First-principles data

B2 ruthenium aluminide [Pm-3m], under 5 GPa by DFT (r2SCAN) (remark: without LO-TO splitting) → highest-frequency Γ mode without LO–TO splitting 337 cm-1
GaYN2 [P-4m2] by DFT-PBEsol (remark: without LO-TO splitting) → highest-frequency Γ mode without LO–TO splitting 602 cm-1
V3HfCN3 [P4mm] by DFT-PBEsol (remark: without LO-TO splitting) → highest-frequency Γ mode without LO–TO splitting 683 cm-1
antifluorite potassium selenide [Fm-3m] by DFT-PBEsol (remark: without LO-TO splitting) → highest-frequency Γ mode without LO–TO splitting 124 cm-1
WMoGe [P3m1] by DFT (r2SCAN) (remark: without LO-TO splitting) → highest-frequency Γ mode without LO–TO splitting 236 cm-1
beryllium [P6_3/mmc], under 2.5 GPa by DFT-PBEsol (remark: without LO-TO splitting) → highest-frequency Γ mode without LO–TO splitting 713 cm-1
oldhamite (calcium sulfide), under 2 GPa by DFT-PBE (remark: without LO-TO splitting) → highest-frequency Γ mode without LO–TO splitting 232 cm-1 [measured: CaS (Fm-3m) at ambient pressure: highest zone-centre phonon 229 cm⁻¹ (single crystal, infrared reflection)]
Heusler YAu2In [Fm-3m] by PET-OMAD-S (machine-learned potential) (remark: without LO-TO splitting) → highest-frequency Γ mode without LO–TO splitting 152 cm-1
CdBeSeTe [P3m1] by DFT-PBEsol (remark: without LO-TO splitting) → highest-frequency Γ mode without LO–TO splitting 460 cm-1
VWCS [R3m] by PET-MAD-S 1.6 (machine-learned potential) (remark: without LO-TO splitting) → highest-frequency Γ mode without LO–TO splitting 675 cm-1
D022 titanium trialuminide [I4/mmm] by PET-OMAD-S (machine-learned potential) (remark: without LO-TO splitting) → highest-frequency Γ mode without LO–TO splitting 334 cm-1
MgCaO2 [R-3m] by DFT-PBEsol (remark: without LO-TO splitting) → highest-frequency Γ mode without LO–TO splitting 513 cm-1
AlTiC2 [R-3m] by DFT-PBEsol (remark: without LO-TO splitting) → highest-frequency Γ mode without LO–TO splitting 686 cm-1
L12 trinickel silicide by DFT-PBEsol (remark: without LO-TO splitting) → highest-frequency Γ mode without LO–TO splitting 337 cm-1
YScGaN3 [P3m1] by DFT-PBEsol (remark: without LO-TO splitting) → highest-frequency Γ mode without LO–TO splitting 613 cm-1
α-tin [Fd-3m], uniaxial strain ε = +1% along [111] by DFT (r2SCAN) (remark: without LO-TO splitting) → highest-frequency Γ mode without LO–TO splitting 187 cm-1 [measured: Sn (diamond cubic (alpha-Sn), Fd-3m): highest zone-centre phonon 198 cm⁻¹ (film, 300 K, Raman spectroscopy)]